Mn2Co21B6 (Fm-3m), Cu_Co center (3-fold site), sublattice concentration 1/21
functional: DFT (PBEsol)
DOS near EF (about ±0.4 eV): 1.148 states/eV per atom
electron spin polarization in an energy window around EF: -20.77 %
total magnetization of the cell: 24.37 μ_B
highest spin moment of any atom: 2.792 μ_B

chalcopyrite CdSnAs2 (I-42d), Te substituting for As, 1 in 20
functional: DFT (r2SCAN)
remark: doubtful
substitution energy E_sub: 0.2 eV

CdZn5S4Te2 (P3m1), neutral v_Zn center (site 5 of 5), 36-site supercell, all Δμ = 0 relative to the elemental phases
functional: rMS-RPBEl
remark: doubtful: it includes the strain energy of another functional's geometry
formation enthalpy: 3.3 eV

ScAu (Pm-3m)
functional: r2SCAN+SOC
DOS near EF (about ±0.2 eV): 0.658 states/eV per atom
average Fermi velocity: 5.350 10⁵ m/s

A15 Ta3Sn, La_Ta center, sublattice concentration 1/24
functional: DFT (r2SCAN)
DOS near EF (about ±0.4 eV): 0.866 states/eV per atom

Co (P6/mmm), (0001) surface, 4.0 Å film
functional: DFT (LDA)
computed Eg: 0.0 eV
lab value: bulk Co (P63/mmc): band gap = 0 eV (a metal, no gap)

A15 Fe, neutral v_Fe center (14-fold site), 32-site supercell, all Δμ = 0 relative to the elemental phases
functional: MEAM (force field)
formation enthalpy: 2.0 eV

V7Sn (I4/mmm), (1 0 0)-oriented surface, 6.4 Å thick film
functional: r2SCAN+SOC
work function Φ: 4.6 eV

zinc-blende MgSe
functional: hybrid DFT (HSE06)
computed largest eigenvalue gap in the neighborhood of the Fermi level: 3.667 eV
computed energy gap between occupied and unoccupied states: 3.667 eV
lab value: band gap = 4.0 eV (zincblende)

Fe4IrAl5, film with its surfaces parallel to the (110) planes, approximately 8 Å thick, with Ga on the outermost Al sites
functional: hybrid DFT (HSE06)
magnetization M: 1.0 μB per atom

Co5NiGa6 (Cmmm), (0 1 0)-oriented surface, 6.0 Å thick film
functional: WC
DOS near EF (about ±0.2 eV): 0.788 states/eV per atom
highest spin moment of any atom: 0.017 μ_B

NbRu2RhAl2 (P4mm), Co substituting for Ru (14-fold site), 1 in 8
functional: r2SCAN+rVV10
DOS near EF (about ±0.4 eV): 0.500 states/eV per atom